Simulation summary

compound	space group	method	cell volume per atom [Å^3/atom]	experiment
In3CuK2Se6	C2/c, no. 15	PBE+D3	29	volume 28.88 Å³/atom (293 K, diffraction)
lead tetraborate	Pmn21, no. 31	r2SCAN+rVV10	8	volume 8.58 Å³/atom (293 K, diffraction)
Ni	Fm-3m	vdW-DF-cx	10	volume 10.94 Å³/atom (293 K, diffraction)
CdI2-type ferrous iodide	-	revTPSS	40	-
alpha-lithium iridate	-	SCAN	9	-
VCuRb2S4	Fddd, no. 70	HSEsol	26	volume 26.55 Å³/atom (293 K, diffraction)
HgTlCl3	Pnma, no. 62	PBE0	31	-
Na3Si17	Fd-3m	vdW-DF3-opt2	20	-
rocksalt lead(II) selenide	-	r2SCANh	29	volume 28.45 Å³/atom (120 K, diffraction)
PbCl2-type thorium(IV) sulfide	Pnma, no. 62	HSE06	22	volume 22.29 Å³/atom (diffraction)
CaC2-type gadolinium dicarbide	-	PBE0	14	-
chalcopyrite-type ZGP	-	r2SCAN, at 300 K with vibrations	20	volume 20.05 Å³/atom (diffraction)
α-magnesium bismuthide	P-3m1, no. 164	HSE06	28	-
tetragonal potassium hydrogen fluoride	-	AM05	14	volume 13.68 Å³/atom (diffraction)
crocoite (lead chromate)	-	SCAN	15	volume 14.67 Å³/atom (diffraction)
Sn5Ba	P6/mmm, no. 191	r2SCAN	31	-